InGaSe3 in P6_3/mmc by SevenNet-0 (machine-learned potential) → elastic tensor component C44 20.68 GPa
anatase hafnium oxide in I4_1/amd by PET-OMAD-S (machine-learned potential) → elastic tensor component C44 5.02 GPa, VRH Poisson's ratio 0.429, longitudinal sound speed in the polycrystalline material 5.189 km s⁻¹, transverse sound velocity vt of the polycrystalline aggregate 1.833 km s⁻¹, ΘD (elastic) 258.6 K; vs experimental value: HfO2 (P21/c): Debye temperature 484 K (polycrystal, from elastic constants, from sonic-resonance elastic moduli); HfO2 (phase not stated): Poisson's ratio 0.25 (bulk value)
Ga2AlP3 in I-4m2 by PET-OMAD-S+D3(BJ) (machine-learned potential) → elastic tensor component C44 57.81 GPa, VRH Poisson's ratio 0.280, empirically predicted hardness HV 6.634 GPa, longitudinal sound speed in the polycrystalline material 6.280 km s⁻¹, transverse sound velocity vt of the polycrystalline aggregate 3.472 km s⁻¹, ΘD (elastic) 426.5 K
W4Ag in I4/m by EAM (force field) → elastic tensor component C44 133.2 GPa, VRH Poisson's ratio 0.295, longitudinal sound speed in the polycrystalline material 4.946 km s⁻¹, transverse sound velocity vt of the polycrystalline aggregate 2.666 km s⁻¹, ΘD (elastic) 347.9 K
TaSiC2 in P3m1 by MACE-MPA-0 (machine-learned potential) → elastic tensor component C44 5.63 GPa, VRH Poisson's ratio 0.412, longitudinal sound speed in the polycrystalline material 5.496 km s⁻¹, transverse sound velocity vt of the polycrystalline aggregate 2.127 km s⁻¹, ΘD (elastic) 311.2 K
Pb2SnSe3 in P-3m1, at the lattice parameters of Pb2SnS3 by SevenNet-0 (machine-learned potential) → elastic tensor component C44 47.12 GPa, VRH Poisson's ratio 0.364, longitudinal sound speed in the polycrystalline material 3.509 km s⁻¹, transverse sound velocity vt of the polycrystalline aggregate 1.621 km s⁻¹, ΘD (elastic) 182.6 K
VNb2GeSi5 in I4mm by PET-OMat-S (machine-learned potential) → elastic tensor component C44 149.0 GPa, VRH Poisson's ratio 0.233
InGa5P3As3 in P3m1 by GFN1-xTB (tight binding) → elastic tensor component C44 24.84 GPa
RuNiCu in P3m1 by SevenNet-0 (machine-learned potential) → elastic tensor component C44 54.86 GPa, VRH Poisson's ratio 0.366, longitudinal sound speed in the polycrystalline material 4.753 km s⁻¹, transverse sound velocity vt of the polycrystalline aggregate 2.187 km s⁻¹, ΘD (elastic) 317.7 K
TaNbC2 in P-6m2 by PET-OMat-S (machine-learned potential) → elastic tensor component C44 104.3 GPa
CdTiO2Te in P4/mmm by MACE-MPA-0 (machine-learned potential) → elastic tensor component C44 15.23 GPa, VRH Poisson's ratio 0.294
In2Ga2SSe3 in P3m1 by PET-OMat-S+D3(BJ) (machine-learned potential) → elastic tensor component C44 9.19 GPa
RuCo3GeSi3 in R3 by PET-OMat-S (machine-learned potential) → elastic tensor component C44 95.75 GPa, VRH Poisson's ratio 0.293, longitudinal sound speed in the polycrystalline material 6.506 km s⁻¹, transverse sound velocity vt of the polycrystalline aggregate 3.519 km s⁻¹, ΘD (elastic) 512.4 K
Hg3STe2 in I-4m2 by MACE-MPA-0 (machine-learned potential) → elastic tensor component C44 20.59 GPa, VRH Poisson's ratio 0.331, longitudinal sound speed in the polycrystalline material 2.812 km s⁻¹, transverse sound velocity vt of the polycrystalline aggregate 1.414 km s⁻¹, ΘD (elastic) 146.3 K
Pb2Zr7O16 in R-3 by MACE-MPA-0 (machine-learned potential) → elastic tensor component C44 78.53 GPa, VRH Poisson's ratio 0.327, longitudinal sound speed in the polycrystalline material 6.501 km s⁻¹, transverse sound velocity vt of the polycrystalline aggregate 3.296 km s⁻¹, ΘD (elastic) 463.8 K
TaSi4C5 in P3m1 by MACE-MPA-0 (machine-learned potential) → elastic tensor component C44 85.68 GPa